Computed values

At the PBE+D3 level, beta-germanium(IV) sulfide (space group P2₁/c) shows a cell length a of 6.723 Å, a cell parameter along the b axis of 16.133 Å, a unit-cell parameter c of 11.272 Å and a crystallographic angle β of 90.97 °. As measured, it has a = 6.695, b = 16.037, c = 11.423 Å (monoclinic layered, single crystal, 300 K, single-crystal X-ray diffraction, on the paper's own axes).
According to vdW-DF-cx, delta-YH2 (space group Fm-3m) has a formation enthalpy of -0.77 eV/atom. When YH2 (Fm-3m) is measured, the formation enthalpy is -225 kJ/mol.
According to PET-OMAD, Reuss's bound at 300 K, on a structure that the potential relaxed and DFT didn't, orthorhombic iron diselenide has a bulk modulus of 122 GPa. In the lab, it shows a bulk modulus of 121.6 GPa (marcasite-type orthorhombic, single crystal, 300 K, single-crystal X-ray microdiffraction in diamond anvil cell).
According to LAK, diamond cubic Si (space group Fd-3m) has a speed of sound for longitudinal waves of 9.29 km/s, a transverse sound velocity of 5.73 km/s and a Debye temperature θD of 687 K. When it is measured, the longitudinal speed of sound is 9 km/s (293 K), the transverse speed of sound is 5.84 km/s and the Debye temperature is 645 K (diamond, 300 K).
At the LAK level, pyrite-type osmium ditelluride shows a cell volume per atom of 23.1 Å³/atom. When it is measured, the volume is 21.81 Å³/atom (diffraction).
At the LAK level, Ca₂MgSi₂O₇ (dicalcium magnesium disilicate) (space group P4̄2₁m) shows an orientation-averaged shear modulus G of 42.8 GPa, an effective isotropic Young modulus Y of 112 GPa, an aggregate Poisson's ratio of 0.314, a single-crystal elastic constant C11 of 166 GPa, a single-crystal elastic constant C12 of 90.5 GPa and a single-crystal elastic constant C13 of 56.3 GPa. In experiments on it, the C11 is 175 GPa (295 K, piezoelectric resonance) and the C13 is 66 GPa (295 K, piezoelectric resonance).
At the DD-r²SCANH with spin-orbit coupling level, corundum-type rhodium sesquioxide (r²SCAN-relaxed geometry) shows a computed minimum vertical gap between the valence and conduction bands of 1.88 eV. As measured, Rh2O3 (III, Pbca) has a band gap of 1.2 eV.
At the HSE06+D3 level, Mo2N (space group I41/amd) shows a cell length a of 4.180 Å and a unit-cell parameter c of 7.807 Å. As measured, it has a = 4.204 Å (β, tetragonal).
At the evGW0 level, chalcopyrite lithium gallium telluride (cell and ions relaxed in r2SCAN+rVV10) shows a computed bandgap energy of 3.09 eV. In experiments on it, the band gap is 2.31 eV (chalcopyrite).
According to r²SCAN+D3, NaAlGe (space group P4/nmm) has a cell volume per atom of 20.6 Å³/atom. In the lab, it shows a volume of 21.46 Å³/atom (diffraction).
At the DFT-HSE06 level, α-Cs3Sb2Cl9 (space group P321) shows a formation enthalpy of -1.50 eV/atom.
At the BEEF-vdW level, perovskite barium zirconium sulfide shows a cell length a of 7.162 Å, a cell parameter along the b axis of 10.068 Å and a unit-cell parameter c of 7.068 Å. In experiments on BaZrS3 (Pnma), a = 7.06, b = 9.981, c = 7.025 Å (on the paper's own axes).
According to DFT-r2SCAN, NaSb (sodium antimonide) (space group P2₁/c) has a cell length a of 6.783 Å, a cell parameter along the b axis of 6.338 Å, a unit-cell parameter c of 12.471 Å and a crystallographic angle β of 117.11 °. Experiment gives NaSb (P21/c) a = 6.8, b = 6.34, c = 12.48 Å (experimental cell quoted from Crystal Structures 1, on the paper's own axes).
According to BLYP, cubic BaF2 (space group Fm-3m) has an ωTO(Γ) of 160 cm^-1. Experimentally, it has a zone-centre TO phonon of 184 cm⁻¹ (fluorite, F1u mode, infrared).
According to OFR2, diamond (carbon) has a bulk modulus of 433 GPa. As measured, it has a bulk modulus of 443 GPa (diamond, polycrystal, CVD diamond).
According to DFT (LDA), LuCd₄O₁₀B₃ (space group Cm) has a computed minimum vertical gap between the valence and conduction bands of 2.30 eV.